Calculated properties

When titania-B is calculated with GFN1-xTB (tight binding), the energy relative to the anatase structure is -76.73 meV/atom.
We ran r2SCAN meta-GGA on wurtzite zinc telluride in P6_3mc, #186 (at 6 GPa) and found that its mean electron effective mass is 0.20 m_e. When ZnTe (F-43m) at ambient pressure is measured, the electron mass is 0.12 m_e (weighted average over directions).
We ran HSE06+D3(BJ) on AuZnAs in F-43m, #216 and found that its calculated band gap is 0.00 eV.
We ran DFT (PBEsol) on rutile-type ruthenium oxide (+0.5% uniaxial strain along [001]) and found that its density of states within about 0.2 eV of the Fermi level is 0.559 states/eV per atom, its Drude plasma energy (mean over directions) is 3.603 eV, its Drude plasma energy (in the basal plane) is 3.590 eV, its Drude plasma energy (along c) is 3.629 eV, its resistivity times mean free path, ρλ (mean over directions) is 11.86 10⁻¹⁶ Ω m² and its resistivity times mean free path, ρλ (in the basal plane) is 12.28 10⁻¹⁶ Ω m². Measurements on RuO2 (P42/mnm) find a plasma energy of 3.16 eV (in the basal plane, for light polarised along a, at 10 K and at room temperature, from optical reflectivity, on a single crystal). Measurements on unstrained RuO2 (P42/mnm) find a plasma energy of 5.22 eV (Drude term of Drude-Lorentz fit, bulk).